NiPd2Sn4 (C2/m) by r²SCAN → enthalpy of formation -0.33 eV/atom
KTa2Se4 (Pm) by r²SCAN+rVV10 → spin polarization of the current (negative for minority spin) 0.00 %, r.m.s. velocity on the Fermi surface 2.23 10⁵ m/s, ħω_p (minimum over directions) 0.71 eV, ρλ figure of merit 84.4 10⁻¹⁶ Ω m², best-axis ρλ product 48.3 10⁻¹⁶ Ω m², ρλ along the worst axis 153.8 10⁻¹⁶ Ω m²
(101) NaReO4 surface (I41/a) by r²SCAN → surface energy per unit area 0.23 J/m²
CuInCl4 (P-42c) by DD-r²SCANH with spin-orbit coupling → offset of the lowest direct gap above the band gap computed with DD-r²SCANH 0.00 eV
In2TeSe4 (I4/m) by Boltzmann equation in r²SCAN+rVV10 → off-diagonal share of the lattice thermal conductivity at 300 K from r2SCAN Boltzmann transport 2.00 %, ratio of κL in the most conductive direction to that in the least conductive at 300 K (Boltzmann transport, r²SCAN) 1.31, minimum over directions of the lattice thermal conductivity κl at 300 K from r2SCAN Boltzmann transport 2.94 W/m·K, average relative linewidth ⟨Γ/ω⟩ at 300 K from the r2SCAN phonon Boltzmann equation 1.90 %, average lattice thermal conductivity at 300 K from the Boltzmann transport equation with r2SCAN 3.24 W/m·K
AsS2 (P21) by strained cells' levels (r²SCAN, without spin-orbit coupling) → deformation potential constant E1 for electrons 2.4 eV
β-Ga2Se3 (Cc) by DD-r²SCANH with spin-orbit coupling → calculated band-gap energy 2.39 eV; vs lab value: band gap 1.98 eV (β, 300 K, indirect, optical absorption)
LaVO4 (I41/a) by r²SCAN+rVV10 → net magnetization 0.00 Bohr magnetons per atom
Zr8C5 (R-3m) by r²SCAN → enthalpy of formation -0.83 eV/atom
CsYZnTe3 (Cmcm) by HSE → lattice thermal conductivity along the a axis at 300 K from the Boltzmann transport equation with HSE06 1.36 W/m·K, phononic thermal conductivity κph parallel to the crystallographic b axis at 300 K from the BTE at the HSE06 level 0.32 W/m·K, κL along c at 300 K (HSE06, phonon BTE) 0.83 W/m·K, phonon mean-free-path at a normalised accumulated thermal conductivity of 0.5 at 300 K (Peierls–Boltzmann equation, HSE06) 7.8 nm, direction-averaged LTC in the isotopically pure limit at 300 K (phonon BTE at the HSE06 level) 0.84 W/m·K, relative contribution of four-phonon processes to the scattering of heat-carrying modes at 300 K, from the Boltzmann transport equation with HSE06 16.0 %
LiHfON (I41md) by r²SCAN → Debye-averaged speed of sound 3.84 km s⁻¹, maximum sound velocity over all directions 6.96 km s⁻¹, speed of the slowest acoustic mode in its slowest direction 2.69 km s⁻¹, acoustic impedance Z (polycrystal) 49.1 MRayl, minimum lattice thermal conductivity at 300 K (Cahill model) 1.23 W/m·K
(40-1) Lu2ZrO5 surface (C2/m) by r²SCAN → surface energy per unit area 0.82 J/m²
(001) NaMgAl3 surface (I-4m2) by r²SCAN → vacuum work function 3.01 eV
half-Heusler TiNiSb by GGA-PBEsol → volume per atom 16.9 Å³ per atom; vs lab value: volume 16.87 Å³/atom (diffraction)
InGa2AlO6 (Pna21) by r²SCAN with independent particles and HSE06's gap, at 589 nm → Δn at 589 nm (for hν < direct Eg) 0.008, index of refraction at λ = 589 nm (if hν is below the direct bandgap) 1.88
GeSe2 (P-3m1) by r²SCAN+rVV10 → volume per atom 23.0 Å³ per atom
Mn5Fe4O12 (P-1) by r²SCAN+U → largest site-resolved magnetic moment 3.98 Bohr magnetons, saturation magnetic polarisation Js 0.15 T, energy gain of the FM state over the most stable alternative spin configuration -130 meV per magnetic atom
BiSb3Te6 (R3m) by AMSET without the carriers' screening of phonons (r²SCAN's bands fitted to HSE06's, with spin-orbit coupling) → 1/τ_POP (holes, pure crystal, 900 K) 115.1 per ps
LiBC (P63/mmc) by TASK → calculated TASK lowest direct band gap minus fundamental band gap 0.77 eV
LiSnBr3 (R3c) by r²SCAN → volume per atom 30.3 Å³ per atom
ZnGa2GeN4 (I-42m) by r²SCAN → lattice thermal conductivity κa at 300 K from r2SCAN BTE calculations 84.70 W/m·K, phonon thermal conductivity along b at 300 K from r²SCAN Boltzmann transport calculations 84.70 W/m·K, c-axis κ_lat at 300 K from first-principles Boltzmann transport (r²SCAN) 88.61 W/m·K, mean free path above which phonons carry half of the heat at 300 K (Boltzmann transport, r²SCAN) 332.0 nm, isotopically pure average lattice thermal conductivity at 300 K (r2SCAN, BTE) 95.36 W/m·K, four-phonon (4ph) share of scattering among the phonons responsible for heat transport at 300 K from the Peierls–Boltzmann equation in r2SCAN 3.3 %
ScSbSe3 (P21/m) by r²SCAN+D4 → ρ 5.06 g/cm3, decomposition energy (negative if stable) 26 meV/atom
Ti2CuIn (P4/mmm) by r²SCAN → ρ 6.79 g/cm3, decomposition energy (negative if stable) 47 meV/atom, cohesive energy (E_coh) 4.08 eV/atom, density of states at the Fermi level 0.60 per eV per atom
Ba2Mg2CuP3 (P63/mmc) by an optimally tuned hybrid with spin-orbit coupling → calculated band-gap energy 1.11 eV
β-LaSc3(BO3)4 (R32) by r²SCAN+U → volume per atom 11.1 Å³ per atom; vs lab value: LaSc3(BO3)4 (Cc): volume 11.10 Å³/atom (diffraction)
Nb3SiC (Cmcm) by r²SCAN+rVV10, from the optical spectrum → conduction-electron plasma energy 3.66 eV
half-Heusler ZrCoSb by AMSET without the carriers' screening of phonons (r²SCAN's bands fitted to HSE06's, with spin-orbit coupling) → polar optical phonon (POP) fraction of intrinsic hole scattering at 600 K 91 %, AMSET peak σS² along the most favorable axis divided by σS² along the least favorable axis at equal p-type doping and 600 K 1.0, p-type PF_max (AMSET, best axis, 600 K) 88.4 μW/(cm K²), AMSET-predicted p-type electrical conductivity at a carrier density of 10¹⁹ cm⁻³ and T = 600 K 27 S/cm, hole mobility at p = 10¹⁹ cm⁻³ and 600 K (AMSET) 17 cm²/(V s)
CuIn2Se4 (I-4) by r²SCAN+rVV10, from the optical spectrum → conduction-electron plasma energy 2.59 eV
CaZr(BO3)2 (R-3) by Boltzmann equation in the hybrid HSE06 → off-diagonal fraction κOD/κL at 300 K from phonon Boltzmann transport at the HSE06 level 4.25 %, ratio of κL along the most conductive direction to that along the least conductive at 300 K (Boltzmann transport, HSE06) 1.59, lattice contribution to the thermal conductivity at 300 K, minimized over direction (Boltzmann equation, HSE06 hybrid functional) 4.84 W/m·K, mean relative phonon linewidth at 300 K (HSE06) 1.6 %, HSE06-BTE ⟨κl⟩ at 300 K 6.76 W/m·K
(10-11) S surface (R-3) by r²SCAN+rVV10 → ionization potential 5.91 eV
(101) Cd3Se2S surface (Cc) by r²SCAN → surface energy per unit area 0.40 J/m²
CuGa3P2Se2 (P-4m2), temperature: 300, bands: hse06, carriers: electrons, doping: 19 by AMSET (r²SCAN's bands fitted to HSE06's, with spin-orbit coupling) → electron mobility at 300 K (AMSET) 1120 cm²/(V s), electron mobility μe at 300 K along the second-highest-mobility axis (AMSET) 1165 cm²/(V s), fraction of electron scattering due to polar phonons in the pure crystal at 300 K 93 %, electron POP scattering rate at 300 K (undoped crystal) 8.8 per ps, electron mobility at n = 10¹⁹ cm⁻³ and 300 K (AMSET) 538 cm²/(V s), n-type electrical conductivity from AMSET at a carrier density of 10¹⁹ cm⁻³ and T = 300 K 862 S/cm